First-principles data

According to PBEsol, ordered In0.5Al0.5Sb (Cm) has a mean atomic volume of 24.8 Å³ per atom.
According to PBEsol, Nb4Sn3 (I4/mmm) has a mean atomic volume of 19.1 Å³ per atom.
At the r2SCAN+rVV10 level, C4H2N2O4 (P21/c) (at 4.5 GPa) shows a mean atomic volume of 8.4 Å³ per atom.
According to r2SCAN+D3(BJ)-ATM, C16H11BrO (P2_1/c) (2 GPa) has a mean atomic volume of 9.2 Å³ per atom. Experimentally, C16H11BrO (P21/c) at ambient pressure has a volume of 10.64 Å³/atom (153 K, diffraction).
According to PBEsol, Ti3Co2Cu (P-3m1) has a mean atomic volume of 13.1 Å³ per atom.
According to r2SCAN+SOC, Pt5InGe (P4/mmm) has a mean atomic volume of 16.3 Å³ per atom.
At the mBEEF level, AgIn2AsS2 (I-4m2) shows a mean atomic volume of 26.3 Å³ per atom.
According to PBEsol, TiPdNiAl (P-6m2) has a mean atomic volume of 14.3 Å³ per atom.
At the HSE06 level, HfTi2Pt4Sb4 (Ama2) shows a mean atomic volume of 21.5 Å³ per atom.
At the r2SCAN level, TiCoCu (I4mm) (+1.6% biaxial strain in the (001) plane) shows a mean atomic volume of 13.0 Å³ per atom.
According to MACE-MPA-0 (machine-learned potential), delafossite PdCoO2 (+1% uniaxial deformation along [0001]) has a mean atomic volume of 11.0 Å³ per atom.
At the r2SCAN level, CdPb3S2SeTe (I4mm) shows a mean atomic volume of 28.6 Å³ per atom.
At the r2SCAN level, β-Mg2P2O7 shows a mean atomic volume of 10.6 Å³ per atom. In the lab, Mg2P2O7 (C2/m) shows a volume of 10.69 Å³/atom (diffraction).
According to HSE06, Mg2CuGaSe4 (I-4) (at 4 GPa) has a mean atomic volume of 22.7 Å³ per atom.
According to r2SCAN, CsRbNaAs (P6_3mc) (4 GPa) has a mean atomic volume of 31.7 Å³ per atom.
According to PBEsol, SrAuIn (Pnma) (biaxially strained by +2.25% in the (001) plane) has a mean atomic volume of 25.9 Å³ per atom.
At the r2SCAN+D3(BJ) level, YLu3Cu4C4 (Pmm2) shows a mean atomic volume of 14.8 Å³ per atom.
At the LDA level, Heusler VFe2Al (biaxially strained by +0.5% in the (001) plane) shows a mean atomic volume of 10.9 Å³ per atom.
At the PET-OMAD-S (machine-learned potential) level, Cd2Sn2STe3 (Pmmm) shows a mean atomic volume of 26.9 Å³ per atom.
At the PBEsol level, Sr2CoOsO6 (I4/m) shows a mean atomic volume of 11.8 Å³ per atom.
At the PET-OMat-S (machine-learned potential) level, VIr4Pd3 (I4/mmm) shows a mean atomic volume of 14.5 Å³ per atom.
According to PBEsol, Co2AgNi5 (P2) (biaxially strained by +1.5% in the (001) plane) has a mean atomic volume of 11.4 Å³ per atom.
At the MS0 level, LiNbOsSn (F-43m) shows a mean atomic volume of 15.6 Å³ per atom.
At the r2SCAN+D4 level, C8H7NS2 (P2_1) shows a mean atomic volume of 11.1 Å³ per atom.